First-principles data

Experimentally, unstrained ZnTe (P63mc) has a volume of 27.59 Å³/atom (diffraction). With CHGNet 0.3.0 (machine-learned potential), we obtain for wurtzite ZnTe (P63mc) ((11-20) biaxial strain, ε = -3%) a V/N of 29.2 Å^3/atom.
With PET-OMat-S (machine-learned potential), we obtain for Sc2TiZnN (P4/mmm) a bulk modulus B0 of 118 GPa.
Calculations on Ga4Te2SeS (R3m) with r2SCAN+rVV10 yield an electron band mass of 0.18 m₀.
With LDA, we obtain for C7H5BrTe2 (P21) a calculated energy band gap of 0.42 eV.
With PBEsol, we obtain for Rb3NbO4 (I-42m) a bulk modulus B0 of 32 GPa.
Calculations on LaY3Ag2 (P4/mmm) (+1.2% [110] uniaxial strain) with r2SCAN yield a lattice parameter along the a axis of 3.641 Å, a c-axis length of 12.64 Å, a ρ_calc of 6.158 g/cm^3, an avg. NN distance rNN of 3.197 Å, a smallest first-neighbour distance of yttrium of 3.099 Å and a first-shell Y bond distance (max.) of 3.178 Å.
Calculations on WRhPd6 (P4/mmm) with r2SCAN yield a V/N of 14.7 Å^3/atom.
With HSE06, we obtain for In3Y4Fe2 (P2/m) (remark: doubtful) a V/N of 24.2 Å^3/atom.
With PET-OMat-S (machine-learned potential), we obtain for Ru2RhNi2Ga5 (R-3m) (+0.5% uniaxial strain along [0001]) a V/N of 13.4 Å^3/atom.
In experiments on unstrained Ru (hcp, P63/mmc), the density is 12.41 g/cm³ (298 K, uncertain). In experiments on unstrained Ru (hex, P63/mmc), a = 2.7 Å. Calculations on hcp Ru (P63/mmc) (-0.8% biaxial strain in the (0001) plane) with r2SCAN yield a lattice parameter along the a axis of 2.685 Å, a c-axis length of 4.290 Å, a ρ_calc of 12.53 g/cm^3, an avg. NN distance rNN of 2.647 Å, a smallest first-neighbour distance of ruthenium of 2.647 Å and a first-shell Ru bond distance (max.) of 2.685 Å.
Calculations on Si3N (Cmmm) (pressure: 3 GPa) with optPBE-vdW yield a V/N of 25.0 Å^3/atom.
Calculations on In2BAl2P5 (I-4m2) with HSE06 yield a calculated min. direct gap of 1.429 eV and a directional harmonic mean hole mass ⟨1/mh*⟩⁻¹ of 0.286 m₀.
With r2SCAN, we obtain for B2AsSb (R3m) an elastic stiffness coefficient c33 of 294.9 GPa, an elastic stiffness coefficient c44 of 97.90 GPa, a ν_VRH of 0.153, an empirically estimated Vickers hardness of 16.14 GPa, a polycrystalline P-wave velocity of 6.766 km s⁻¹ and a transverse wave speed cT in a polycrystalline solid of 4.331 km s⁻¹.
With MACE-MPA-0 (machine-learned potential), we obtain for InGaAs2 (P3m1) (on the lattice of InGaP2) a lowest Γ-point phonon frequency excluding acoustic modes (imaginary reported as negative) of 43.75 cm^-1.
With PBEsol, we obtain for RhNiCu2Al4 (Imma) a V/N of 12.7 Å^3/atom.
Calculations on YbSb2O4I (P4/mmm) with r2SCAN yield a V/N of 16.6 Å^3/atom.